First-principles data

niobium diarsenide (C2/m), (20-1) facet / r2SCAN / work function: 4.99 eV
Co$_4$Ni (I4/m), (231) facet / r2SCAN / work function: 4.64 eV
VO (Cmcm), (110) surface / r2SCAN / work function: 3.19 eV
CoNi$_6$Ga (P4/mmm), (100) facet / r2SCAN / work function: 4.63 eV
chromium monoarsenide (P6$_3$/mmc), (11-24) facet / r2SCAN / work function: 4.59 eV
Y3SiH4 (P4/mmm), (102) surface / r2SCAN / work function: 3.17 eV
VGe (P2$_1$3), (100) facet / r2SCAN / work function: 4.23 eV
Cr$_2$Ru$_3$Al (P-3m1), (01-14) facet / PBEsol / work function: 4.46 eV
NaTcO(AsO4) (C2/c), (110) surface / r2SCAN / work function: 4.43 eV
NiTe2 (R-3m), (0001) surface, no spin / r²SCAN+rVV10 / work function: 4.62 eV; vs experiment: NiTe2 (P-3m1): work function = 4.5 eV (single crystal, (0001) face, 300 K, low-energy cutoff in two-photon photoemission)
Ag2MnV3S8 (P213), (100) surface / r²SCAN+rVV10 / work function: 5.69 eV
Pd$_2$TiO$_6$ (P2/m), (001) facet / r2SCAN / work function: 7.05 eV
LuFeSi2 (Cmcm), (061) surface / r2SCAN / work function: 4.14 eV
Cr$_3$TeSe$_2$ (Cmcm), (110) facet / r²SCAN+rVV10 / work function: 4.48 eV
Co$_6$RhPt (P4/mmm), (111) facet / r2SCAN / work function: 4.65 eV
LiNiPd$_2$ (P4/mmm), (111) facet / PBEsol / work function: 4.52 eV
HfMnP (Pnma), (112) facet / r2SCAN / work function: 4.01 eV
CoPd$_5$Ge$_2$Si (Amm2), (010) facet / r2SCAN / work function: 4.67 eV
LiIn$_3$ (Pnma), (100) facet / r2SCAN / work function: 3.74 eV
Nb2O3 (C2/c), (100) surface / r2SCAN / work function: 3.00 eV
TaNiB (Pmmn), (102) facet, spin-paired calculation / r2SCAN / work function: 4.62 eV
Y3FeNi (C2/m), (001) surface, no spin / LDA / work function: 3.12 eV
Ni$_2$Pd$_4$CuAg (P4/mmm), (104) facet / r2SCAN / work function: 4.74 eV
CaMnFeNbN4 (P-421m), (101) surface / r2SCAN / work function: 2.96 eV